Computed values

Within MACE-MPA-0 (a learned potential that was trained on PBE), at its own relaxed structure and not DFT's, CaC2-type lutetium dicarbide (space group No. 139) is found to have a formation energy of -0.2 eV/atom. Measurements on it find a formation enthalpy of -117 kJ/mol (298 K).

Within PBE0, SrMn2As2 (space group P-3m1) is found to have a calculated band gap of 1.8 eV.

cubic Laves phase Co2Hf was studied in DFT (r2SCAN), where its cohesive energy equals 5.55 eV per atom.

NaSb (space group No. 14) (on the r2SCAN+rVV10 structure) was studied in G0W0 from HSE06, where its calculated band gap equals 1.2 eV. In experiments on it, the band gap is 0.82 eV.

Within revPBE+D3, In4Te3 (tetraindium tritelluride) (space group No. 58) is found to have a lattice constant a of 12.713 Å, a lattice constant b of 15.337 Å and a lattice constant c of 4.470 Å. In the lab, it shows a = 12.749 Å (single crystal, single-crystal X-ray diffraction, on the paper's own axes).

Within PBE+D3, CGeV2 MAX phase is found to have a formation energy of -0.5 eV/atom.

ErPdBi (space group F-43m) was studied in optB88-vdW, where its volume equals 25 Å³/atom.

Within vdW-DF-cx, NASICON-type O12P3RbTi2 is found to have a volume of 13 Å³/atom. Experimentally, it has a volume of 12.97 Å³/atom (295 K, diffraction).

Sr-åkermanite (strontium magnesium disilicate) was studied in AM05, where its lattice constant a equals 8.033 Å and its lattice constant c equals 5.172 Å. When it is measured, a = 8.01, c = 5.164 Å (powder X-ray diffraction).

Within revPBE, perovskite barium zirconium sulfide (space group No. 62) is found to have an electronic permittivity of 9.18.

rock-salt CsH (space group Fm-3m) was studied in HSE06+D3, where its isotropic shear modulus equals 7.92 GPa, its isotropic Young's modulus equals 19.2 GPa, its isotropic Poisson's ratio equals 0.210, its elastic constant C11 equals 30.4 GPa, its elastic constant C12 equals 1.4 GPa and its elastic constant C13 equals 1.4 GPa.

Within HSEsol, SrFe2As2 (Sr-122) (space group No. 139) is found to have a calculated least direct gap of 0.52 eV.

Within HSEsol, SmPd2Al3 (space group P6/mmm) is found to have a formation energy of -1.0 eV/atom.

Within r2SCAN+rVV10, brucite magnesium hydroxide is found to have a cohesive energy of 4.35 eV per atom. In the lab, it shows a cohesive energy of 2005.9 kJ/mol (298.15 K, atomisation enthalpy at 298 K).

Within revPBE, B2 GaRu is found to have a net magnetic moment of 0.0 μB/atom.

Ba2O18Te3V4 (space group No. 15) was studied in hybrid DFT (HSE06), where its calculated band gap equals 4.3 eV.

Within r2SCAN0, cubic MnO4V2 is found to have a volume of 11 Å³/atom. In the lab, it shows a volume of 11.04 Å³/atom (diffraction).

Within r2SCAN-L, rock-salt potassium bromide is found to have a lattice constant a of 6.564 Å. Experiment gives it a = 6.59 Å (rock salt, single crystal, X-ray diffraction).

tetragonal CeC2 (space group I4/mmm) was studied in HSEsol, where its spin moment of Ce equals 0.93 μB. Experimentally, it has an ordered moment of 1.74 μB (tetragonal, for Ce, 4.2 K).

SeCl4 (space group C2/c) was studied in PBE0 (remark: it relaxed far from the starting structure), where its calculated band gap equals 4.9 eV.

B2BaCuO5 (space group No. 5) was studied in hybrid DFT (HSE06), where its formation energy equals -2.3 eV/atom.

D019 yttrium trialuminide (space group No. 194) was studied in SCAN, where its formation energy equals -0.5 eV/atom. In the lab, it shows a formation enthalpy of -185.6 kJ/mol (Calvet calorimetry).

Cr2GaC (space group P63/mmc) was studied in BLYP, where its bulk modulus equals 138 GPa. Experiment gives Cr2GaC (P63/mmc) a bulk modulus of 188 GPa (powder, synchrotron XRD in a diamond anvil cell to 50 GPa).

hexagonal sodium antimonide was studied in AM05, where its lattice constant a equals 5.346 Å and its lattice constant c equals 9.506 Å. In experiments on it, a = 5.36, c = 9.5 Å (α, hexagonal).

Within PBE0, Heusler MnPd2Sn is found to have a lattice constant a of 6.425 Å. In the lab, it shows a = 6.38 Å (L21, 298 K).

zinc-blende gallium phosphide was studied in MS2, where its bulk modulus equals 86 GPa. When GaP (F-43m) is measured, the bulk modulus is 88.7 GPa (zincblende).

tetragonal barium tungstate (on the r2SCAN+rVV10 structure) was studied in DFT (r2SCAN), where its electronic permittivity equals 3.32.

Within HSEsol, K2Mn(SO4)2·2H2O (space group P-1) is found to have a spin moment of Mn of 4.25 μB.

rock-salt niobium carbide was studied in r2SCANh, where its TO phonon at Γ equals 522 cm⁻¹. Measurements on it find a zone-centre TO phonon of 17 THz (zone-centre optical mode, TO and LO not distinguished).

C14 Cr2Ti was studied in rev-vdW-DF2, where its lattice constant a equals 4.848 Å and its lattice constant c equals 7.773 Å. As measured, Cr2Ti (P63/mmc) has a = 4.932, c = 7.961 Å (γ2, hexagonal high-temperature form, X-ray diffraction).

Within LAK, BaMn2P2 (space group No. 139) (remark: in its own antiferromagnetic order) is found to have a net magnetic moment of 0.0 μB/atom.

Ag2I4MoO14 (space group No. 15) was studied in DFT (PBEsol), where its calculated band gap equals 1.6 eV.